DFT results

PBE run on SnSi₂ (Imma) (remark: doubtful) finished: density of states within about 0.2 eV of the Fermi energy = 0.104 states/eV per atom
PBE run on copper monosulfide (P4₂/mmc), -0.5% uniaxial strain parallel to [110] finished: V/N = 18.4 A^3/atom; vs experiment: unstrained CuS (P63/mmc): volume = 17.01 Å³/atom (diffraction)
MACE-MPA-0 (machine-learned potential) run on Ni₅S₈ (C2/m), (001) biaxial strain, ε = +1% finished: total energy per atom referenced to zero strain = 1.242 meV per atom, ⟨σ_∥⟩ (tension positive) = 1.241 GPa
GLLB-SC run on anatase TiO2 (I41/amd) finished: computed minimum direct band gap = 4.583 eV; vs experiment: smallest direct gap = 3.98 eV (anatase, experiment quoted from earlier work)
PBE run on GeSc2Te4 (I-4m2) finished: formation energy per atom = -0.81 eV per atom
r2SCAN run on Ti₂NbHfSi₄ (Pmmm) finished: density of states within about 0.2 eV of the Fermi energy = 0.518 states/eV per atom
PBE run on FeAu₃ (C2/m) finished: V/N = 16.7 A^3/atom
PBEsol run on GaIn₃As₃Sb (Pm), lattice parameters set to In₃GaP₃Sb values finished: average nearest-neighbor distance = 2.511 Å, avg. NN distance at the As site (4 neighbors) = 2.544 Å
PBEsol run on ordered Ga₀.₅Al₀.₅ (C2/m), (001) biaxial strain, ε = +1% finished: V/N = 17.2 A^3/atom
GW (G₀W₀@PBE) run on bismuth(III) telluride (R3̄m) finished: computed minimum direct band gap = 0.479 eV; vs experiment: smallest direct gap = 0.18 eV
PBE+U run on Ba3SrCo2O6 (Cc) finished: magnetic moment per atom = 0.00 μB/atom
PBEsol run on HgPb₅STe₅ (Cm) finished: V/N = 38.0 A^3/atom
GW (G₀W₀@PBE) run on TiSiC₂ (R3m), +2% uniaxial strain parallel to [0001] finished: computed bandgap = 1.70 eV
optB88-vdW run on Nb₈CN₇ (C2/m) finished: density of states within about 0.4 eV of the Fermi energy = 0.284 states/eV per atom
PBE run on Li2NbTaO6 (R-3) finished: θ_D^el = 609.6 K
RPBE run on RuTiO₄ (Cmmm) finished: density of states within about 0.2 eV of the Fermi energy = 0.539 states/eV per atom, spin polarisation in the vicinity of the Fermi level = -40.78 %, highest spin moment of any atom = 1.075 Bohr magnetons